DFT results

According to HSE03, a sheet of WS2 has a calculated band-gap energy of 2.29 eV. According to DFT (LDA), trigonal In₃PAs₂ (space group P3m1) has a cell volume per atom of 26.7 Å³/atom. At the DFT (LDA) level, hexagonal NbPF (space group P-6m2) shows an average DOS within approximately ±0.2 eV of the Fermi level of 0.426 states/eV per atom. According to rev-vdW-DF2, trigonal WMoS₃Se (space group P3m1) (+1.6% biaxial strain in the (0001) plane) has a calculated band-gap energy of 0.35 eV. At the DFT-PBEsol level, zinc-blende CdSe (space group F-43m) (+1.5% biaxial strain in the (111) plane) shows a cell volume per atom of 28.7 Å³/atom. Experiment gives unstrained CdSe (P63mc) a volume of 28.05 Å³/atom (diffraction). At the DFT-r2SCAN level, MgCdZn2S4 (space group P3m1) (-2% biaxial strain in the (0001) plane) shows a strain energy Es of 6.712 meV per atom and an average of the two in-plane principal stresses (tension taken as positive) of -2.531 GPa. At the DFT-PBE level, rhombohedral La₂PbHfO₆ (space group R-3) shows a ρ of 7.597 g/cm3, an average nearest-neighbor distance of 2.202 Å, a lattice constant a of 6.211 Å, a lattice parameter c of 14.91 Å and an average distance from the Hf site to its 6 nearest neighbors of 2.104 Å. At the PET-MAD-S 1.6 (machine-learned potential) level, wurtzite GaSb (space group P63mc) (+3.38% shear strain between [1-100] and [11-20]) shows a strain energy Es of 3.129 meV per atom and a stress in shear of 1.063 GPa. At the DFT-r2SCAN level, cubic Sr₂ZrTiO₆ (space group Fm-3m) (-2% biaxial strain in the (111) plane) shows a cell volume per atom of 12.8 Å³/atom. At the PBE+D3(BJ) level, trigonal TaNbS₃Se (space group P3m1) (+0.8% biaxial strain in the (0001) plane) shows a cell volume per atom of 19.6 Å³/atom. According to DFT-PBE, orthorhombic Mn₂PtPd (space group Pmmm) (+3.6% uniaxial strain along [100], other dimensions held) (remark: doubtful: the run may have ended in a false, metastable or unconverged electronic or spin state) has an average DOS within approximately ±0.4 eV of the Fermi level of 0.476 states/eV per atom. At the DFT-HSE06 level, zinc-blende CdS (space group F-43m) (-1% biaxial strain in the (001) plane) shows a calculated band-gap energy of 1.82 eV. In experiments on unstrained CdS (sphalerite, F-43m), the band gap is 2.42 eV (298 K). At the DFT-PBEsol level, rhombohedral Co₃PtNi₃ (space group R3m) (+1% uniaxial strain along [0001]) shows a lattice constant a of 2.536 Å, a lattice parameter c of 42.87 Å, a ρ of 11.44 g/cm3, an average nearest-neighbor distance of 2.464 Å, a min. Ni–1NN distance of 2.444 Å and a longest Ni–X distance (X = first-shell neighbor) of 2.662 Å. At the DFT-PBE level, orthorhombic MoFeB (space group Fmmm) (+3% biaxial strain in the (001) plane) shows a cell volume per atom of 11.3 Å³/atom. According to DFT-PBE, Y2GeSiO7 (space group Cm) (remark: doubtful) has a hole effective mass (harmonic mean over directions) of 2.921 m0. At the DFT-PBEsol level, monoclinic Ga₃P₂As (space group Cc) shows a cell volume per atom of 20.9 Å³/atom.